DFT results

Calculations on Ho2Sb4Zn (space group P-4m2, no. 115) with r2SCAN+rVV10 yield a volume of 25.6 Å³ per atom.
With an independent-particle absorption spectrum (r2SCAN+U, shifted to HSE06's gap), we obtain for Ca2O8V3 (space group C2/m, no. 12) (gap: HSE06, wavelength: 589, thickness: 50) a calculated height of the onset of absorption above the band gap of 0.32 eV, a refractive index at 589 nm of 2.22 and a birefringence at 589 nm of 0.413.
Calculations on CsErTe3Zn (space group Cmcm, no. 63) with r²SCAN yield a volume of 36.4 Å³ per atom. As measured, CsErTe3Zn (Cmcm) has a volume of 35.01 Å³/atom (153 K, diffraction).
With Boltzmann equation in PET-OMat, on a structure that the potential relaxed and DFT didn't, with Ga's mass set to 50.9, we obtain for Ni2Ga2Ti2O9 (space group Cc) (temperature: 300, mass of: Ga, mass: 50.9) a mean lattice thermal conductivity at 300 K by the Boltzmann equation in a learned potential, with one element's mass changed of 5.56 W/(m K), a lattice thermal conductivity in its best direction at 300 K by the Boltzmann equation in a learned potential, with one element's mass changed of 5.91 W/(m K), a lattice thermal conductivity in its worst direction at 300 K by the Boltzmann equation in a learned potential, with one element's mass changed of 5.27 W/(m K), a ratio of the best direction's lattice thermal conductivity to the worst's at 300 K by the Boltzmann equation in a learned potential, with one element's mass changed of 1.12, a mean lattice thermal conductivity with one isotope of each element at 300 K by the Boltzmann equation in a learned potential, with one element's mass changed of 5.58 W/(m K) and a mean width of the phonons, as a share of their frequency, at 300 K by the Boltzmann equation in a learned potential, with one element's mass changed of 2.35 %.
Calculations on Cu6ZnFe2Sn3S12 (space group I-4) (temperature: 300) with Boltzmann equation in the hybrid HSE06 yield a mean width of the phonons, as a share of their frequency, at 300 K by the Boltzmann equation in HSE06 of 3.30 %.
With r²SCAN, we obtain for a KSr6(21-31) slab (space group R-3, no. 148) a work function of 2.58 eV.
Calculations on a BCo4Y(11-22) slab (space group P6/mmm, no. 191) with r²SCAN yield a work function of 3.95 eV.
Calculations on HfO8Sr6 (space group Fm-3m, no. 225) with r²SCAN yield a density of 5.31 g/cm³, an energy above competing phases of 24 meV/atom and a cohesive energy of 5.83 eV/atom.
With Slack's formula on r2SCAN's elastic constants, we obtain for Ba2S3 (space group I41md, no. 109) a lattice thermal conductivity at 300 K by Slack's formula of 1.3 W/(m K).
With r2SCAN+rVV10, we obtain for RhSSn (space group P21/c, no. 14) (temperature: 300, grain: 50) a lattice thermal conductivity along c at 300 K by the Boltzmann equation in r2SCAN of 15.98 W/(m K).
With Meep, on r2SCAN, we obtain for ZnIn5 (space group I4/mcm) a wire-grid extinction ratio at 248 nm of 12.9 dB and a wire-grid transmittance at 248 nm of 48 %.
With HSE, we obtain for As2Mo3O12 (space group P21/c, no. 14) an electronic permittivity of 3.40, a lowest optical vibration at Γ of 29 cm⁻¹ and a highest vibration at Γ, with the longitudinal shift of 1059 cm⁻¹.
Calculations on monoclinic BiO3Sr with r2SCAN+rVV10 yield a largest acousto-optic figure of merit for longitudinal sound of 13.41 10⁻¹⁵ s³/kg, a largest Brillouin figure n⁷p²/ρv of 258.5 10⁻⁹ m² s/kg, a change of the mean refractive index with pressure of -3.54 10⁻³ per GPa and a largest stress-optic coefficient of 30.1 per TPa.
With r²SCAN, we obtain for the (230) surface of HgZn3Te4 (space group Pmn21) a surface energy of 0.22 J/m².
Calculations on a GeHTi2(312) slab (space group I4/mcm, no. 140) with r²SCAN yield a work function of 3.86 eV.
Calculations on cobalt arsenide sulfide (space group P213, no. 198) with r²SCAN yield a volume of 14.3 Å³ per atom. Experiment gives CoAsS (Pca21) a volume of 14.49 Å³/atom (diffraction).